First-principles data

* SrBi2O6 in P-31m: r²SCAN m_e* 0.41 m0
* HfMnCoSn in F-43m: BEEF-vdW elastic modulus C44 97.95 GPa, polycrystalline Poisson's ratio ν (Hill average) 0.257, polycrystalline longitudinal elastic wave velocity v_l 5.160 km s⁻¹, v_t (polycrystal) 2.953 km s⁻¹, elastic Debye temperature θ_D 393.7 K
* SbTaO4 in Cmc21: mBJ (remark: doubtful) orientationally averaged effective hole mass (harmonic average) 2.474 m0
* MgScInAl in Pmmm: AM05 electronic density of states near the Fermi level (within about 0.2 eV) 0.332 states/eV per atom, Fermi velocity averaged over the Fermi surface 7.088 10⁵ m/s
* V6SnPb in Pm-3: GGA-PBEsol lowest optical phonon frequency at Γ (imaginary shown as negative) 78.38 1/cm
* Bi4SSeTe4 in Cm: MS1 m_e* 0.15 m0
* Hf5Mn4Ru in P4/mmm: GGA-PBEsol lowest optical phonon frequency at Γ (imaginary shown as negative) 41.47 1/cm
* Sc2Ti2MoAl3 in I-4m2: DFT-LDA electronic density of states near the Fermi level (within about 0.2 eV) 0.632 states/eV per atom
* Cu7Al in Fm-3m: WC electronic density of states near the Fermi level (within about 0.2 eV) 0.254 states/eV per atom
* LaZnIn in P6_3mc: GGA-PBEsol volume per atom 24.7 A^3/atom
* ErTiSi in P4/nmm, under biaxial strain of +1.6% in the (110) plane: MACE-MPA-0 (machine-learned potential) elastic strain energy 7.866 meV atom⁻¹, average in-plane stress (tensile positive) 3.790 GPa
* Mo3As in Pm-3n, on the lattice of Cr3As: SOGGA theoretical E_g 0.00 eV
* Zr2AlO in P63/mmc: MACE-MPA-0 (machine-learned potential) (remark: doubtful: it relaxed to a cell whose proportions differ from the given one's by over 8%) volume per atom 16.5 A^3/atom
* LaCO in C2/m: M11 theoretical E_g 9.36 eV
* Ni3Te4 in R-3m: HISS volume per atom 20.0 A^3/atom
* CrWN2 in R3m, 120° spiral magnetic order: GGA-PBEsol electronic density of states near the Fermi level (within about 0.4 eV) 0.491 states/eV per atom, highest spin moment of any atom 2.183 Bohr magnetons
* WSSe in P3m1, (0001)-plane biaxial strain: +1.5%, cell clamped out of plane: rev-vdW-DF2 orientationally averaged effective hole mass (harmonic average) 0.878 m0, elastic strain energy 6.635 meV atom⁻¹, average in-plane stress (tensile positive) 3.710 GPa
* wurtz-stannite Ag2CdGeS4: r²SCAN volume per atom 23.0 A^3/atom
* diamond-cubic Ge in Fd-3m: r²SCAN Voigt–Reuss–Hill shear modulus 54.12 GPa, Hill-averaged Young's modulus 129.5 GPa, elastic modulus C11 125.4 GPa, elastic modulus C12 43.92 GPa, elastic modulus C44 65.44 GPa; vs experiment: shear modulus 52 GPa (300 K), Young's modulus 132 GPa, C11 128.9 GPa (cubic, single crystal), C12 48.3 GPa (single crystal, 300 K), C44 67.1 GPa (diamond structure)
* TaRu2Al6 in Fmmm: r²SCAN electronic density of states near the Fermi level (within about 0.2 eV) 0.744 states/eV per atom
* Sr2CdBi2 in Cmc2_1: r²SCAN elastic Debye temperature θ_D 164.5 K
* Ti12Cu3Ni in I4/mmm: GGA-PBEsol volume per atom 15.1 A^3/atom
* BSc3N4 in Imm2: GGA-PBEsol volume per atom 12.1 A^3/atom
* Pb4Sb6S13 in P1: r2SCAN+rVV10 lattice parameter along the a axis 4.019 Å, unit-cell edge length b 16.46 Å, c lattice constant 17.43 Å, volumetric mass density 5.750 g/cm^3, avg. NN distance r_NN 2.559 Å, shortest bond length from Sb to its first coordination sphere 2.426 Å; vs experiment: Pb4Sb6S13 (triclinic, P-1): density 5.7 g/cm³ (synthetic, hydrothermal, X-ray density)